* ZnNi<sub>2</sub>O<sub>3</sub>(O<sub>2</sub>) [C2/m], (20-1) surface plane: DFT-r2SCAN surface energy 0.48 J m⁻²
* Zn<sub>3</sub>MnFe<sub>8</sub>O<sub>16</sub> [P-4m2]: r²SCAN+U Λ<sub>50</sub> (r2SCAN+U phonon BTE, 300 K) 167.7 nm, Γ<sub>4ph</sub>/Γ<sub>total</sub> of heat-carrying phonons at room temperature (r2SCAN+U, BTE) 5.0 %
* ScVO<sub>2</sub>(SeO<sub>3</sub>)<sub>2</sub> [P2<sub>1</sub>/c]: DFT-HSE06 computed E<sub>g</sub> (direct) 4.07 eV, volumetric mass density 3.54 g cm⁻³, energy above the lowest-energy combination of other phases 7 meV atom⁻¹ [experiment: density 3.647 g/cm³ (β, calculated from X-ray cell)]
* Pd<sub>5</sub>CuIn<sub>2</sub>(031) slab [Pbam]: DFT-r2SCAN surface energy 1.36 J m⁻²
* Zr<sub>2</sub>CS [R-3m], spin-orbit: if heavy: DFT-r2SCAN r2SCAN logarithmically averaged phonon energy ħω_log, with the spin-orbit coupling correction if any 25.2 meV, clean-limit λ<sub>L</sub> (r2SCAN, SOC-corrected where applicable) 69 nm, intrinsic coherence length ξ<sub>0</sub> (r²SCAN, SOC-corrected where applicable) 1887 nm, r2SCAN λ⟨ω²⟩ with spin-orbit correction where applied 383 meV², depairing critical current density in the clean limit 1.11 MA/cm²
* In<sub>2</sub>Ga(101) slab [C2/m]: r²SCAN+rVV10 work function Φ 4.02 eV
* Ce<sub>4</sub>C<sub>2</sub>Cl<sub>5</sub> [Immm]: DFT-r2SCAN (remark: the magnetic order is undecided) magnetic moment per atom 0.03 Bohr magnetons per atom
* Er<sub>3</sub>TlS(111) slab [Pnma]: DFT-r2SCAN surface energy 1.09 J m⁻²
* BaMgTe2 [Pnma]: DFT-r2SCAN magnetic moment per atom 0.00 Bohr magnetons per atom
* InSbTe<sub>3</sub> [Cmc2<sub>1</sub>]: DFT-HSE06 computed energy gap 1.03 eV
* ThMn<sub>6</sub>Ga<sub>2</sub>Sn<sub>4</sub>(10-10) slab [P6/mmm]: DFT-r2SCAN surface energy 1.04 J m⁻²
* CsErSiS4 [P212121]: HSEsol cell volume per atom 25.9 Å^3/atom [experiment: volume 26.51 Å³/atom (diffraction)]
* Pd<sub>3</sub>Pt<sub>2</sub> [I4/mmm]: DFT-r2SCAN ratio of the two largest principal plasma energies (smaller/larger) 1, solar absorptance of a flat surface 22 %, visible light transmittance of a film 10 nm thick 20 %, −ε′/ε″ (633 nm) 1.063, reflectivity R(λ = 633 nm) 77 %, variation of reflectance R with polarisation at 633 nm 0 points
* Ga<sub>3</sub>Te(10-14) slab [R-3m]: DFT-PBEsol work function Φ 4.31 eV
* BaIn<sub>2</sub>Ge<sub>2</sub> [P-3m1]: DFT-r2SCAN enthalpy of formation -0.45 eV atom⁻¹
* rhombohedral LaGaO<sub>3</sub> [R-3c]: r²SCANh computed energy gap 5.44 eV [experiment: LaGaO3 (orthorhombic perovskite, Pnma): band gap 4.4 eV]